| Formula | Symmetry | System | Theory | Mean atomic volume [Å^3/atom] | observed |
|---|---|---|---|---|---|
| orthorhombic TiCrAu10 | Pmma | periodic 2/2 multilayer | DFT (PBEsol) | 16.7 | - |
| triclinic ZnSnGePBi | P1 | - | HISS | 24.6 | - |
| rhombohedral Gd2Ir3Rh3C2 | R-3m | periodic 1/1 multilayer | PET-OMat-S (machine-learned potential) | 14.8 | - |
| trigonal IrTeF | P3m1 | - | r²SCAN+D3(BJ) | 18.5 | - |
| trigonal ZnPd3Cu2 | P-3m1 | - | DFT (PBEsol) | 13.2 | - |
| tetragonal NbMoWAl | P4/mmm | periodic 1/1 multilayer | hybrid DFT (HSE06) | 15.9 | - |
| rhombohedral Ni6SiGe | R-3m | periodic 2/2 multilayer | DFT (PBEsol) | 10.7 | - |
| D023 ZrAl3 | I4/mmm | - | DFT (LDA) | 16.5 | volume 17.28 Å³/atom (diffraction) |
| rhombohedral zinc silicon phosphide | R3m | - | DFT (PBEsol) | 18.9 | - |
| WZ gallium arsenide | - | - | hybrid DFT (HSE06) | 22.9 | GaAs (F-43m): volume 22.59 Å³/atom (diffraction) |
| cubic Ti6SnPb | Pm-3 | periodic 1/1 multilayer | MACE-MPA-0 (machine-learned potential) | 18.2 | - |
| orthorhombic CoCuPtAl2 | Pmm2 | periodic 1/1 multilayer | DFT (r2SCAN) | 13.0 | - |